We ran PW91 on CoFe2Ni in I4/mmm and found that its net magnetic moment is 1.75 μB/atom.

We ran DFT (PBEsol) on ordered CoSi0.25Ge0.75 in R3 (+2% biaxial strain in the (0001) plane) and found that its energy relative to the unstrained cell is 10.29 meV/atom and its mean in-plane stress, positive in tension is 7.023 GPa.

When Mg3Ni3As4 in P-43m is calculated with MS2 (remark: doubtful), the density of states within about 0.2 eV of the Fermi level is 0.509 states/eV per atom.

We ran WC on ZrPbSr2O6 in P4/mmm (remark: doubtful) and found that its hole mass (harmonic mean over directions) is 0.566 m_e.

When CoKO2 in I-4 is calculated with PBEsol+U, the mean electron effective mass is 1.83 m_e.

We ran DFT-LDA on MoNbTiN3 in P3m1 and found that its calculated band gap is 0.00 eV.

We ran GFN1-xTB (tight binding) on rock-salt BiSe (at 2 GPa) and found that its volume is 25.7 Å³/atom. As measured, BiSe (Fm-3m) at ambient pressure has a volume of 26.87 Å³/atom (diffraction).

When Ni7Pt2Fe2Mn in Pmmm is calculated with PET-OMat-S (machine-learned potential), the shear modulus (Hill average) is 93.17 GPa and the Young's modulus (Hill average) is 236.8 GPa.

We ran DFT (PBE) on SnInNi2 in Fm-3m and found that its density is 9.139 g/cm³, its mean distance to the nearest neighbour is 2.746 Å, its lattice constant a is 6.342 Å and its mean distance from the Sn site to its 14 nearest neighbours is 2.928 Å.

When GaAlO3 in Cm (+2% biaxial strain in the (001) plane) is calculated with DFT (PBEsol), the longest distance from Ga to its first shell of neighbours is 2.109 Å and the strain normal to the (001) plane is -1.090 %.

We ran SevenNet-l3i5+D3(BJ) (machine-learned potential) on TiZrSr2O6 in Amm2 and found that its bulk modulus is 134 GPa.

When ordered RuSn0.25Si0.75 in R3 is calculated with DFT (PBE) (remark: doubtful: the gap is so narrow that the bands may be crossed or inverted), the calculated band gap is 0.04 eV.